1. rutile SnO2: revTPSS volume 12.5 A^3/atom [experiment: volume 11.92 Å³/atom (diffraction)]
2. gamma-VH2 (Fm-3m), -1.5% biaxial strain in the (001) plane, other dimensions held: DFT (r2SCAN) in-plane ρλ product 7.158 10⁻¹⁶ Ω m², ρ0λ along c 6.610 10⁻¹⁶ Ω m², elastic strain energy 3.857 meV/atom, average in-plane normal stress (+ tensile, − compressive) -6.964 GPa
3. InTe (Fm-3m): DFT (PBE) average DOS within approximately ±0.2 eV of the Fermi level 0.456 states/eV per atom, Fermi velocity averaged over the Fermi surface 10.12 10⁵ m/s
4. cubic ZnTe (#216), ε_biax = +1% in the (111) plane, all other strains zero: DFT (PBEsol) mean distance to the closest neighbouring atom 2.638 angstrom, d_min(Zn–first shell) 2.638 angstrom, distance from zinc to the furthest atom in its first coordination sphere 2.646 angstrom
5. dolomite CaMgC2O6 (R-3), at 6 GPa: HSE06@PBE calculated band gap 7.33 eV
6. rhombohedral HfZrN2 (#166): DFT (r2SCAN) average DOS within approximately ±0.2 eV of the Fermi level 0.304 states/eV per atom, Fermi velocity averaged over the Fermi surface 8.349 10⁵ m/s
7. trigonal AlBPSb (#156), [0001] axis strained uniaxially by +1.6%: PBEsol+SOC volume 19.6 A^3/atom
8. zinc-blende CuCl (#216): GFN1-xTB (tight binding) volume 20.9 A^3/atom [experiment: volume 19.90 Å³/atom (diffraction)]